DFT results

optB88-vdW gives monoclinic VBrCl in Cm (uniaxial strain ε = -0.5% along [100]) a magnetic moment per atom of 0.00 Bohr magnetons per atom. GGA-PBE gives orthorhombic Fe2Pt3Ni3 in Cmmm a mean atomic volume of 13.1 Å3/atom. AM05 gives ZrTiGe2 in Amm2 (+1.5% uniaxial strain along [100]) a theoretical band gap of 0.00 eV. HSE06@PBE predicts that tetragonal Sr2HfSnO6 in P4/m has a theoretical lowest direct bandgap of 5.363 eV. GGA-PBE predicts that tetragonal Mg2CdHg2Te5 in I-4m2 (+3% (110) biaxial strain, out-of-plane dimension fixed) has a theoretical lowest direct bandgap of 0.448 eV. GGA-PBEsol predicts that orthorhombic Sc2InN3 in Immm has an effective mass of electrons of 0.41 mₑ. Experimentally, PbZrO3 (Amm2) has a = 4.134, b = 5.89, c = 5.897 Å (diffraction, on the paper's own axes). Experimentally, PbZrO3 (Pbam) has a density of 8.3 g/cm³. GGA-PBEsol gives PbZrO3 in Amm2 an a-axis length of 4.115 Å, a b lattice parameter of 5.861 Å, a lattice parameter c of 5.997 Å, a density ρ of 7.955 g/cm3, an average distance from each atom to its closest neighbor of 2.093 Å and a shortest Pb–X distance (X any atom) of 2.347 Å. optB88-vdW gives tetragonal Sr2ZrRuO6 in I4/m (uniaxial strain ε = +2.4% along [001]) a DOS within ~0.2 eV of EF of 0.279 states/eV per atom, a spin polarisation near the Fermi level of -95.52 % and a maximum atom-resolved spin moment of 1.397 Bohr magnetons.